Simulation summary

crystal, space group, theory, remark, mean atomic volume [Å3/atom], experiment
rock-salt niobium carbide, #225, PET-OMat-S (machine-learned potential), -, 11.4, volume 11.16 Å³/atom (diffraction)
Co4Al3Ga, Im-3m, LDA, -, 11.0, -
zinc-blende cadmium telluride, -, GGA-PBEsol, -, 34.2, volume 34.01 Å³/atom (diffraction)
LiMg2Pt, Fm-3m, SevenNet-l3i5 (machine-learned potential), -, 16.7, -
gallium aluminum oxide (GaAlO3), #148, MACE-MPA-0 (machine-learned potential), -, 9.3, -
ZrHfLaNaO6, #8, GGA-PBEsol, -, 13.2, -
indium gallium phosphide (InGa4P5), #82, PET-OMat-S+D3(BJ) (machine-learned potential), -, 21.1, -
SiC3, #160, GGA-PBEsol, -, 8.0, -
Sr8Pt3Au5As8, Amm2, GGA-PBE, -, 25.0, -
HfMoP, P-62m, PET-MAD-S 1.6 (machine-learned potential), -, 15.7, -
A-type yttrium oxide, #164, RPBE, -, 14.2, "Y2O3 (Ia-3): volume 15.07 Å³/atom (298 K, diffraction)"
hafnium tungsten oxide (HfWO4), #7, GGA-PBE, -, 11.1, -
trigonal Cs3Sb2Br9, P-3m1, r²SCAN+D3(BJ)-ATM, -, 37.4, volume 37.80 Å³/atom (diffraction)
SnGeSeTe, #160, PET-MAD-S 1.6 (machine-learned potential), -, 28.5, -
hafnium tin selenide (HfSn3Se8), #164, PBE+D3(BJ), -, 25.4, -
cadmium zinc telluride (Cd2ZnTe3), #44, GGA-PBEsol, -, 32.0, -
monoclinic zirconia, #14, PET-OMat-S (machine-learned potential), -, 12.0, "volume 11.73 Å³/atom (298 K, diffraction)"
Ga-Al compound GaAl7, #166, SevenNet-0 (machine-learned potential), doubtful: it relaxed to a cell whose proportions differ from the given one's by over 8%, 16.7, -
SnGe3, P3m1, PET-MAD-S 1.6 (machine-learned potential), -, 26.1, -
GaAlBi2, P3m1, SevenNet-l3i5 (machine-learned potential), -, 33.5, -
orthorhombic sodium tetrafluoroborate, -, r²SCAN, doubtful, 11.4, volume 12.11 Å³/atom (diffraction)
Cd-Ag compound CdAg, #187, MACE-MPA-0 (machine-learned potential), -, 19.6, CdAg (Pm-3m): volume 18.46 Å³/atom (diffraction)
Zn4TeSeO2, P-42m, GGA-PBE, -, 18.5, -
Bi3SbS2Te4, #8, LDA, -, 29.2, -
epsilon-indium monoselenide, -, PBE+D3(BJ), -, 29.2, -
chalcopyrite silver gallium sulfide, #122, r²SCAN, -, 21.5, volume 21.15 Å³/atom (diffraction)
Si2SnGe, #157, r²SCAN, -, 24.1, -
HgB2CSi, #31, PET-MAD-S 1.6 (machine-learned potential), -, 13.7, -
α-quartz GeO2, P3221, rev-vdW-DF2, -, 13.5, volume 13.53 Å³/atom (diffraction)
Mn-Zn compound MnZn, #221, SevenNet-0 (machine-learned potential), -, 13.6, volume 14.47 Å³/atom (diffraction)
Ca-Ga compound CaGa2, #194, PET-OMat-S (machine-learned potential), -, 21.6, -
zinc-blende cadmium sulfide, #216, Stillinger-Weber (force field), -, 24.8, volume 24.81 Å³/atom (diffraction)